crystal & space group & system & theory & remark & top zone-centre optical mode [1/cm] & observed \\
\hline
AgBiOTe & Cmme & external pressure of 1.5 GPa & r2SCAN meta-GGA & without LO-TO splitting & 390 & - \\
AgZn$_2$GaTe$_4$ & I$\bar{4}$2m & - & DFT (PBEsol) & without LO-TO splitting & 205 & - \\
GeSiN$_2$O & Cc & - & r2SCAN meta-GGA & without LO-TO splitting & 1009 & - \\
WTaRuNi & Pmmm & - & PET-OMat-S (machine-learned potential) & without LO-TO splitting & 226 & - \\
La3AuGa2 & P4/mmm & -1.5% biaxial strain in the (001) plane & HSE06 hybrid DFT & without LO-TO splitting & 133 & - \\
Au2GaAlO4 & Pmma & - & r2SCAN meta-GGA & without LO-TO splitting & 729 & - \\
InGa$_2$BP$_4$ & Pm & same cell size and shape as InGa$_2$BAs$_4$ & MACE-MPA-0 (machine-learned potential) & without LO-TO splitting & 453 & - \\
AgCuIn$_2$Se$_4$ & I$\bar{4}$ & external pressure of 4 GPa & PET-MAD-S 1.6 (machine-learned potential) & without LO-TO splitting & 228 & - \\
ordered ScTe$_{0.5}$S$_{0.5}$ & P6$_3$/mmc & - & HSE06 hybrid DFT & without LO-TO splitting & 350 & - \\
Ba$_2$HgIn & Fm$\bar{3}$m & - & PET-OMAD-S (machine-learned potential) & without LO-TO splitting & 85 & - \\
Ti5Mo & Cmmm & - & r2SCAN meta-GGA & without LO-TO splitting & 258 & - \\
HfTi$_2$Ga & Pmmm & - & DFT (PBEsol) & without LO-TO splitting & 238 & - \\
Ba2N2Br & C2/c & -0.8% uniaxial strain along [100] & r2SCAN meta-GGA & without LO-TO splitting & 1289 & - \\
ScZnIn & F-43m & - & DFT (PBEsol) & without LO-TO splitting & 226 & - \\
Pd2AgZn & Fm-3m & at 8 GPa & HSE06 hybrid DFT & without LO-TO splitting & 215 & - \\
Cu$_4$SiGeS$_6$ & Cm & - & r2SCAN meta-GGA & without LO-TO splitting & 537 & - \\
BBr$_3$ & P6$_3$/m & external pressure of 3 GPa & HSE06+D3 & without LO-TO splitting & 826 & - \\
TiRhCu$_2$ & I4/mmm & - & HSE06 hybrid DFT & doubtful: differences from other cells or methods may come from unequal k-meshes, smearings or other settings; without LO-TO splitting & 251 & - \\
cinnabar-type HgSe & - & +1.5% (11$\bar{2}$0) biaxial strain & r2SCAN+D3(BJ) & without LO-TO splitting & 224 & unstrained HgSe (F-43m): highest zone-centre phonon = 133 cm⁻¹ (90 K, Raman scattering) \\
Zn$_4$SeSPo$_2$ & I$\bar{4}$ & uniaxial [110] strain of +2% & HSE06 hybrid DFT & without LO-TO splitting & 272 & - \\
AgNCO & P2$_1$/m & - & DFT-LDA & without LO-TO splitting & 2278 & highest zone-centre phonon = 2152 cm⁻¹ (powder, FT-IR absorption) \\
Rb$_2$Li$_4$PSb & Pmm2 & - & r2SCAN meta-GGA & without LO-TO splitting & 455 & - \\
MgAg$_2$SiS$_4$ & I$\bar{4}$2m & external pressure of 4 GPa & r2SCAN meta-GGA & without LO-TO splitting & 532 & - \\
B19 TiPt & Pmma & +2.25% shear strain between [100] and [010] & BEEF-vdW & without LO-TO splitting & 243 & - \\
delafossite AgAlO$_2$ & R$\bar{3}$m & +1.6% (10$\bar{1}$0) biaxial strain & r2SCAN meta-GGA & without LO-TO splitting & 682 & unstrained AgAlO2 (3-layer polytype, R-3m): highest zone-centre phonon = 711 cm⁻¹ (powder, Raman) \\
WVS2Se2 & P-6m2 & - & HSE06+D3(BJ) & without LO-TO splitting & 456 & - \\
HfMoGe & Pnma & -1% (010) biaxial strain & DFT (PBEsol) & without LO-TO splitting & 317 & - \\
LaCoAl$_5$ & P4/mmm & - & MACE-MPA-0 (machine-learned potential) & without LO-TO splitting & 364 & - \\
Al7As2Sb5 & R3m & +2% uniaxial strain along [11-20] & HSE06 hybrid DFT & without LO-TO splitting & 368 & - \\
CdZn5S4Se2 & P3m1 & +4.5% shear strain between [0001] and [11-20] & r2SCAN meta-GGA & without LO-TO splitting & 340 & - \\
Zn$_2$ScPd$_2$ & C2/m & - & r2SCAN meta-GGA & without LO-TO splitting & 227 & - \\
ScMnCo$_4$ & F$\bar{4}$3m & - & SevenNet-0 (machine-learned potential) & without LO-TO splitting & 379 & - \\